CuAu-ordered AsGa<sub>2</sub>P by PBE → computed bandgap 0.70 eV [experiment: AsGa2P (alloy, F-43m): band gap 2.0 eV (300 K)]
4H-germanium, -4.5% (0001) biaxial strain by PBEsol → computed bandgap 0.00 eV
Ga4P2AsSb in Pmm2 by HSE06 → computed bandgap 1.26 eV
InGa3As2Sb2 in Amm2, +4.5% biaxial strain in the (010) plane by r2SCAN → computed bandgap 0.00 eV